{"formula": "WMoS2Te2", "sg": "P3m1", "case": "niobium atom occupying a tungsten lattice site (Nb_{W}), 1 out of 4", "xc": "rev-vdW-DF2", "lattice constant a [Å]": 3.373, "lattice constant c [Å]": 13.16, "mean distance from the doped site to its 6 nearest neighbours [Å]": 2.613, "change in volume per atom [%]": 0.619}
{"formula": "Y2Mn2O7", "sg": "Fd-3m", "xc": "PBEsol", "lattice constant a [Å]": 9.849, "lab value": "a = 9.896 Å (powder, X-ray diffraction)"}
{"formula": "AgMnPO4", "sg": "P-1", "xc": "r2SCAN", "lattice constant a [Å]": 5.722, "lattice constant b [Å]": 6.627, "lattice constant c [Å]": 9.666, "lab value": "a = 5.695 Å (single crystal, single-crystal X-ray diffraction, on the paper's own axes)"}
{"formula": "Hg3AsSe3SI", "sg": "P63mc", "xc": "PBE", "lattice constant a [Å]": 7.809, "lattice constant c [Å]": 10.96}
{"formula": "CdHg4S5", "sg": "I-4m2", "xc": "PBE", "lattice constant a [Å]": 4.239, "lattice constant c [Å]": 29.87, "density [g/cm³]": 6.651, "mean distance to the nearest neighbour [Å]": 2.590, "shortest distance between two atoms [Å]": 2.574}
{"formula": "TiSbSe2Te2", "sg": "Pm", "xc": "PBE+D3(BJ)", "lattice constant a [Å]": 6.030, "lattice constant b [Å]": 3.702, "lattice constant c [Å]": 7.013, "density [g/cm³]": 6.186, "mean distance to the nearest neighbour [Å]": 2.659, "β of the conventional cell [°]": 92.28}
{"formula": "gray Se", "xc": "r²SCAN+D3(BJ)", "lattice constant a [Å]": 4.325, "lattice constant c [Å]": 5.020, "lab value": "a = 4.36, c = 4.95 Å (gray, 298 K)"}
{"formula": "cubic GaAs", "xc": "r2SCAN", "lattice constant a [Å]": 5.667, "lab value": "a = 5.653 Å (300 K)"}
{"formula": "HfWCN", "sg": "P3m1", "xc": "r2SCAN", "lattice constant a [Å]": 2.987, "lattice constant c [Å]": 5.784}
{"formula": "BiSbSe2Te", "case": "sheet", "xc": "LDA", "lattice constant a [Å]": 4.107, "lattice constant b [Å]": 7.128, "height between the outermost atoms [Å]": 7.190}
{"formula": "GaAlN2", "sg": "Pm", "xc": "PBEsol", "lattice constant a [Å]": 5.067, "lattice constant b [Å]": 2.925, "lattice constant c [Å]": 7.168}
{"formula": "Li2ClBr", "sg": "P4/mmm", "xc": "PBE", "lattice constant a [Å]": 3.781, "lattice constant c [Å]": 5.327, "density [g/cm³]": 2.818, "mean distance to the nearest neighbour [Å]": 2.664, "shortest distance between two atoms [Å]": 2.664}
{"formula": "delta-WN", "sg": "P-6m2", "xc": "PBE", "lattice constant a [Å]": 2.867, "lattice constant c [Å]": 2.914, "density [g/cm³]": 15.83, "mean distance to the nearest neighbour [Å]": 2.205, "shortest distance between two atoms [Å]": 2.205, "lab value": "a = 2.893, c = 2.826 Å (hexagonal, WC type (Bh), possibly oxygen-containing), density = 15940 kg/m³ (hexagonal)"}
{"formula": "chalcopyrite CuGaS2", "sg": "I-42d", "case": "Hg substituting for Ga, 25% Hg", "xc": "PBEsol", "lattice constant a [Å]": 5.313, "lattice constant c [Å]": 10.70, "mean distance from the doped site to its 4 nearest neighbours [Å]": 2.489, "change in volume per atom [%]": 3.300}
{"formula": "1T-TaS2", "sg": "P-3m1", "xc": "r²SCAN+D3(BJ)", "lattice constant a [Å]": 3.362, "lattice constant c [Å]": 5.926, "density [g/cm³]": 7.015, "mean distance to the nearest neighbour [Å]": 2.464, "mean spacing of the layers [Å]": 5.926, "lab value": "a = 3.36, c = 5.9 Å (1T, 298 K, powder X-ray diffraction), density = 7.1 g/cm³ (1s, pycnometry)"}
{"formula": "ZrMo3Te8", "sg": "Pm", "xc": "r²SCAN+D3(BJ)", "lattice constant a [Å]": 6.556, "lattice constant b [Å]": 3.530, "lattice constant c [Å]": 13.51}